Q: What does PBEsol give for rock salt InAs (Fm-3m) (remark: without LO-TO splitting)?
A: The maximum zone-center phonon frequency (no LO-TO splitting) is 122 1/cm.
In the lab, InAs (F-43m) shows a highest zone-centre phonon of 221.8 cm⁻¹ (polycrystal, 295 K, micro-Raman).

Task: estimate the PET-MAD-S 1.6 (machine-learned potential) result for KAu3S2 (C2/m) (uniaxially strained by +0.75% along [001]).
Answer: V/N 26.5 Å^3/atom

Q: What does PBEsol give for cubic perovskite BaRuO3 (Pm-3m) (+2% uniaxial strain along [111])?
A: The calculated energy gap is 0.00 eV.

Q: What does PBE give for GeSiO4 (F-43m)?
A: The V/N is 19.3 Å^3/atom.

Q: What does rSCAN give for a sheet of As2Se3?
A: The CBM depth below vacuum is 3.81 eV.

Q: What does r2SCAN give for SnWO5 (I4mm)?
A: The V/N is 18.6 Å^3/atom.

Task: estimate the PBE result for elpasolite (K2NaAlF6) (ε_biax = +1.5% in the (111) plane).
Answer: V/N 14.4 Å^3/atom
Measurements on unstrained K2NaAlF6 (Fm-3m) find a volume of 13.36 Å³/atom (diffraction).

Q: What does GLLB-SC give for SnF2Br2 (Cmmm) (+1.2% biaxial strain in the (010) plane) (remark: doubtful)?
A: The hole effective mass (harmonic mean over directions) is 3.775 m0.

Q: What does SCAN give for NaAlTe2 (I4/mcm) (ε = +4.5% along [100], all other strain components zero)?
A: The ΔE vs. the undeformed cell is 3.450 meV per atom and the uniaxial normal stress (compression negative) is 0.908 GPa.

Q: What does PET-OMat-S (machine-learned potential) give for L10 NiFe (P4/mmm) (-1.5% biaxial strain in the (001) plane)?
A: The ΔE vs. the undeformed cell is 3.653 meV per atom and the direction-averaged in-plane stress σip (positive for tension) is -3.653 GPa.

Q: What does EAM (force field) give for Mo3Ni (Pm-3m)?
A: The bulk modulus K is 106 GPa.

Q: What does AM05 give for CaCl2 (Fm-3m) (+1% biaxial strain in the (001) plane) (remark: without LO-TO splitting)?
A: The maximum zone-center phonon frequency (no LO-TO splitting) is 190 1/cm.

Q: What does rigid-ion Morse (force field) give for CaZnO2 (R-3m)?
A: The wavenumber of the lowest-lying optical phonon at the Brillouin zone centre (negative if imaginary) is 123.0 1/cm.

Task: estimate the PET-MAD-S 1.6 (machine-learned potential) result for Pd3As (I-4) (ε_biax = -2% in the (001) plane).
Answer: ΔE vs. the undeformed cell 4.113 meV per atom and direction-averaged in-plane stress σip (positive for tension) -2.187 GPa

Task: estimate the PBE result for HInO2 (Pmn21) (-3.6% biaxial strain in the (001) plane, other dimensions held).
Answer: mean nearest-neighbour distance 1.420 angstrom, shortest H–neighbor distance in the first coordination shell 1.082 angstrom and maximum distance from H to its first-shell neighbors 1.082 angstrom

Task: estimate the PET-OMAD-S (machine-learned potential) result for In2NP (P-4m2).
Answer: V/N 20.0 Å^3/atom